1. AgHg2GaTe4 (I-42m), (001) plane strained biaxially by +2.4%: DFT (LDA) energy relative to the unstrained cell 4.885 meV/atom, mean in-plane stress, positive in tension 1.032 GPa
2. BaSrCdB2O6 (Cm): DFT (r2SCAN) (remark: without LO-TO splitting) highest zone-center phonon frequency 1250 cm⁻¹
3. W2Co6AlCu3 (I4mm): HSE12s (remark: doubtful: the cell isn't fully relaxed) volume 13.1 Å³ per atom
4. strontium peroxide (C2/c), (001) plane strained biaxially by -1.5%: PET-OMat-S (machine-learned potential) volume 15.4 Å³ per atom [experimental value: unstrained SrO2 (I4/mmm): volume 13.76 Å³/atom (diffraction)]
5. ZrTiAg (I4mm), -2% uniaxial strain along [100]: r²SCAN+D3(BJ) density of states within about 0.2 eV of the Fermi level 0.694 states/eV per atom, mean Fermi velocity 3.317 10⁵ m/s, energy relative to the unstrained cell 2.817 meV/atom, uniaxial stress, positive in tension -2.414 GPa
6. SnGe4C (P3m1): DFT-PBEsol lowest optical phonon at the zone centre (negative if imaginary) 43.46 cm⁻¹
7. SnSTe (C2/m), (100) plane strained biaxially by -1.6%: DFT (r2SCAN) density of states within about 0.2 eV of the Fermi level 0.172 states/eV per atom
8. In6AsP2Sb3 (C2/m): hybrid DFT (HSE06) density of states within about 0.4 eV of the Fermi level 0.384 states/eV per atom
9. Tb2MnCo3Si4 (C222): PET-OMat-S (machine-learned potential) formation energy -0.77 eV per atom
10. Zr2N2Te (P63/mmc), at a pressure of 5 GPa: r²SCAN-L density of states within about 0.2 eV of the Fermi level 0.077 states/eV per atom
11. KHI2 (I4/mcm): PBEsol+D3(BJ) formation energy -1.21 eV per atom
12. Al4GaNAs4 (I-4): DFT (r2SCAN) density 4.173 g/cm³, mean distance to the nearest neighbour 2.190 Å, lattice constant a 8.509 Å, lattice constant c 5.401 Å, mean distance from the Al site to its first shell of neighbours 1.953 Å